Computed values

Within HSE06, NaLiZnO2 (space group P3m1, trigonal) (-3.6% uniaxial strain along [0001]) is found to have an atomic volume of 11 A^3/atom.

Within r2SCAN, YbMn2Ge2 (space group I4/mmm, tetragonal) (+1.6% biaxial strain in the (001) plane) (remark: not the ground state; 4f moments left out) is found to have a magnetization M of 1.5 μ_B/atom.

SrCuCrS3 (space group P21/m) (spins up-down-up-down) was studied in HSE06, where its largest on-site spin moment equals 2.984 μB.

ordered AlAs0.375Sb0.625 (space group R3m, rhombohedral) was studied in MACE-MPA-0 (machine-learned potential), where its formation energy per atom equals -0.3 eV/atom.

Mn3Co3Ni2 (space group Immm) was studied in r2SCAN (remark: doubtful), where its formation energy per atom equals -0.1 eV/atom.

PtPbH6 (space group R-3m, rhombohedral) was studied in TASK, where its hole eff. mass (directional harmonic avg.) equals 1.085 m_0.

ordered Ta0.5Nb0.5Co2Mo (space group P-4m2, tetragonal) was studied in PBEsol, where its DOS near EF (about ±0.2 eV) equals 1.310 states/eV per atom.

Within PBEsol, TaNbCN (space group R-3m, rhombohedral) (+2.4% uniaxial strain along [0001]) is found to have a DOS near EF (about ±0.2 eV) of 0.300 states/eV per atom, a strain-induced change in total energy of 7.387 meV atom⁻¹ and a tension-positive uniaxial stress of 9.330 GPa.

GaAlN2 (space group Cm) (-0.8% biaxial strain in the (001) plane) was studied in r2SCAN, where its unit-cell parameter a equals 11.46 Å, its b-axis lattice constant equals 3.120 Å, its lattice constant c equals 7.495 Å, its crystallographic density Dx equals 4.797 g/cm^3, its average nearest-neighbor distance equals 1.897 Å and its shortest Al nearest-neighbour distance equals 1.879 Å.

RbCuMnTe2 (space group I-4m2) (+1.2% uniaxial strain along [001]) was studied in HSE12s, where its theoretical band gap Eg equals 2.0 eV.

ordered Fr2KI0.5Cl2.5 (space group P-3m1, trigonal) (at 2 GPa) was studied in HSEsol, where its theoretical band gap Eg equals 4.3 eV.

Within PBEsol+D3, C10H16N2O3Se4 (space group C2/c, monoclinic) (remark: doubtful: it includes the strain energy of another functional's geometry) is found to have a formation energy per atom of -0.2 eV/atom.

W3NbAl2N2 (space group P3m1, trigonal) was studied in MS1, where its atomic volume equals 13 A^3/atom.

Ba2IrO4 (space group I4/mmm, tetragonal) (+1% biaxial strain in the (001) plane) was studied in PET-OMat-S (machine-learned potential), where its strain-induced change in total energy equals 2.135 meV atom⁻¹ and its half-trace of the in-plane stress tensor (compression negative) equals 2.035 GPa.

Within HSE06, SiC (space group P3m1, trigonal) (+1.5% shear strain between [11-20] and [0001]) is found to have an average nearest-neighbor distance of 1.876 Å, a shortest C nearest-neighbour distance of 1.876 Å and a maximum distance from C to its first-shell neighbors of 1.889 Å.

LaO2 (space group Fm-3m, cubic) was studied in PBEsol (remark: doubtful: the cell is unstable against strain in DFT), where its isotropic shear modulus μ (Hill approximation) equals 23.46 GPa, its Hill Young's modulus EH equals 66.27 GPa, its elastic stiffness constant C11 equals 133.5 GPa, its elastic stiffness constant C12 equals 121.8 GPa, its elastic stiffness constant C44 equals 53.42 GPa and its VRH Poisson's ratio equals 0.412.

Within r2SCAN, AgAu2InBi2 (space group P-4m2, tetragonal) is found to have an atomic volume of 25 A^3/atom.

Ba2SrMoO6 (space group Fm-3m, cubic) was studied in r2SCAN, where its electron effective mass m* equals 0.84 m_0.

Within PBEsol, MgMn2Hg2Te5 (space group Cm, monoclinic) is found to have a formation energy per atom of -0.2 eV/atom.

Within HSE12s, FeRh2Al3 (space group P4/mmm, tetragonal) is found to have a DOS near EF (about ±0.2 eV) of 0.145 states/eV per atom.

Within MACE-MPA-0 (machine-learned potential), Cu3AsS4 (space group P-43m, cubic) (-0.8% biaxial strain in the (001) plane) is found to have an atomic volume of 19 A^3/atom. Measurements on unstrained Cu3AsS4 (Pmn21) find a volume of 18.46 Å³/atom (diffraction).

Within SCAN, ordered In0.2Ga0.8P0.4As0.6 (space group Imm2, orthorhombic) is found to have a theoretical band gap Eg of 0.7 eV.

W6Cu7 (space group R-3m, rhombohedral) (+3% uniaxial strain along [1-100]) was studied in EAM (force field), where its strain-induced change in total energy equals 10.05 meV atom⁻¹ and its tension-positive uniaxial stress equals 7.778 GPa.

Within r2SCAN, Ti6IrCo (space group I4/mmm, tetragonal) is found to have a DOS near EF (about ±0.2 eV) of 1.048 states/eV per atom, a spin polarisation of the electronic states near the Fermi level of 0.58 % and a largest on-site spin moment of 1.450 μB.

Within TM, ordered PbZr0.5Ti0.5O3 (space group P4/mmm, tetragonal) is found to have a median photon energy of the optical transitions of 5.450 eV.

Within r2SCAN, Nb4CoNi3Si4 (space group Pm, monoclinic) is found to have a formation energy per atom of -0.7 eV/atom.

Within GFN1-xTB (tight binding), Pd8Tl (space group I4/mmm) is found to have a min. optical phonon freq. at Γ (imag. as negative) of 66.73 cm^-1.

Within LDA, Mg2ZnS2Se (space group I4mm, tetragonal) is found to have a formation energy per atom of -1.1 eV/atom.

Within PET-OMat-S (machine-learned potential), RePd12 (space group Im-3) is found to have a formation energy per atom of 0.0 eV/atom.

ZnRhSi2 (space group P4/nmm, tetragonal) was studied in PET-OMAD-S (machine-learned potential) (remark: without LO-TO splitting), where its highest optical phonon frequency at Γ equals 447 cm^-1.

Within PBEsol, Cs3AuGe4 (space group Pmmn, orthorhombic) (-1.5% uniaxial strain along [010], other dimensions held) is found to have a strain-induced change in total energy of 0.672 meV atom⁻¹ and a tension-positive uniaxial stress of -0.387 GPa.

Within HSE06, Ir3Si2 (space group P-3m1, trigonal) (+1% biaxial strain in the (0001) plane) is found to have a DOS near EF (about ±0.2 eV) of 0.168 states/eV per atom.